Calculated properties

* magnesium zirconate (space group #99): PBEsol calculated lowest direct bandgap 2.581 eV
* rock-salt titanium monoboride: PBEsol average volume per atom 11 A^3/atom; vs experiment: TiB (Pnma): volume 10.67 Å³/atom (diffraction)
* Al5Ru3Mo3 (space group #8), +1.2% biaxial strain in the (001) plane: PBE calculated energy band gap 0.0 eV
* Zn3Au (space group #166): PBE average DOS within approximately ±0.2 eV of the Fermi level 0.275 states/eV per atom
* rock-salt lithium chloride (space group #225), +2.4% biaxial strain in the (110) plane, other dimensions held: PBEsol (remark: without LO-TO splitting) maximum zone-center phonon frequency (no LO-TO splitting) 187 cm⁻¹; vs experiment: LiCl (Fm-3m): highest zone-centre phonon 201 cm⁻¹ (film, far-infrared transmission)
* MgZn3O4 (space group Pmm2), +0.8% uniaxial strain along [100]: PBE lattice parameter a 3.299 Å, lattice parameter b 6.536 Å, cell parameter along the c axis 4.569 Å, calculated density 4.794 g cm⁻³, nearest-neighbor distance averaged over all atoms 1.994 Å, minimum first-shell distance around Zn 1.997 Å
* PbZnMn6C2 (space group #123), on the lattice of Mn6ZnGaC2: PBE calculated energy band gap 0.0 eV
* Heusler AlNi2Mn, +1.5% uniaxial strain along [001]: PBEsol calculated energy band gap 0.0 eV
* ZrGeSi4N8 (space group Pm), -3.6% biaxial strain in the (001) plane: PBE average volume per atom 11 A^3/atom
* ordered Ge0.75Si0.25 (space group #12), +1.6% biaxial strain in the (100) plane: r2SCAN energy difference ΔE with respect to the unstrained lattice 6.798 meV atom⁻¹, average in-plane stress (tensile positive) 2.881 GPa
* CoRuSi4 (space group #166), at 3 GPa: PBE average DOS within approximately ±0.2 eV of the Fermi level 0.336 states/eV per atom
* Ti2Ta2VZrC6 (space group #156), -3% biaxial strain in the (0001) plane, other dimensions held: PBEsol nearest-neighbor distance averaged over all atoms 2.129 Å, minimum first-shell distance around Ti 2.104 Å, longest Ti–X distance (X = first-shell neighbor) 2.144 Å